With DFT-r2SCAN, we obtain for MgPbO₃ (R3c, no. 161) a low-frequency dielectric constant of 14.2.

With DFT-r2SCAN, we obtain for praseodymium orthovanadate (I4₁/amd, no. 141) a low-frequency dielectric constant of 10.5.

Calculations on NiNd₂BaO₅ (Immm, no. 71) with r2SCAN, with HSE06's ε∞ yield a low-frequency dielectric constant of 35.1.

Measurements on ZnLa2BaO5 (I4/mcm) find a static permittivity of 20.3 (polycrystal, microwave dielectric measurement). With DFT-HSE06, we obtain for ZnLa₂BaO₅ (I4/mcm, no. 140) a low-frequency dielectric constant of 33.7.

Calculations on monoclinic indium vanadate (C2/m, no. 12) with DFT-HSE06 yield a low-frequency dielectric constant of 9.7.

Calculations on ordered Hf₀.₇₅Ti₀.₂₅O₂ (P1̄, no. 2) with DFT-r2SCAN yield a low-frequency dielectric constant of 23.5.

Experimentally, Sr2TiO4 (I4/mmm) has a static permittivity of 50. Calculations on Ruddlesden-Popper Sr2TiO4 (I4/mmm) with DFT-r2SCAN yield a low-frequency dielectric constant of 59.9.

Calculations on terbium calcium oxyborate (Cm, no. 8) with DFT-r2SCAN yield a low-frequency dielectric constant of 10.2.

With r2SCAN+U, with HSE06's ε∞, we obtain for MoCrLaCaO₆ (Pc, no. 7) a low-frequency dielectric constant of 20.4.

Experimentally, CaWO4 (I41/a) has a static permittivity of 10.7 (powder, microwave permittivity measurement). Calculations on scheelite calcium tungstate with r2SCAN+U yield a low-frequency dielectric constant of 10.5.

Calculations on thortveitite (Sc2Si2O7) (C2/m) with DFT-HSE06 yield a low-frequency dielectric constant of 9.5.

As measured, La2O3 (P-3m1) has a static permittivity of 30 (approximate value). With DFT-HSE06, we obtain for A-type lanthanum oxide a low-frequency dielectric constant of 26.4.